compound; space group; system; functional; volume [Å³ per atom]; measured
ordered Hf0.5Zr0.5Fe2; F-43m, no. 216; -1% uniaxial strain parallel to [001]; PBEsol; 13.6; -
FeBiTe (iron bismuth telluride); P21/c, no. 14; -; r2SCAN; 21.7; -
Sr4Hf3O10; I4/mmm; +1% biaxial strain in the (110) plane; PBEsol; 14.4; -
Co-Ag-Sn compound CoAgSn6; R-3, no. 148; -; r2SCAN; 24.3; -
C3CsMnN3; Fm-3m, no. 225; -; PET-OMat-S (machine-learned potential); 16.1; -
tristrontium dibismuthide; P-3m1, no. 164; -; r2SCAN; 40.9; -
Ru-Ni-Cu compound RuNi5Cu2; P-6m2, no. 187; under 2.5 GPa; SOGGA; 10.9; -
Al2Ga2NP3; P3m1, no. 156; -1.5% uniaxial strain parallel to [0001]; r2SCAN; 17.6; -
Co-Pb compound CoPb8; P-62m, no. 189; -; PET-OMat-S (machine-learned potential); 29.3; -
B2Ca2O7Si; P-421m, no. 113; -; r2SCAN; 10.2; volume 10.19 Å³/atom (diffraction)
TiPt2Se3Te3; P31m; +1.2% biaxial strain in the (0001) plane; r2SCAN+D3(BJ); 24.7; -
Al2InAs3 (aluminum indium arsenide); Cmc21, no. 36; +0.75% uniaxial strain parallel to [001]; r2SCAN; 24.6; -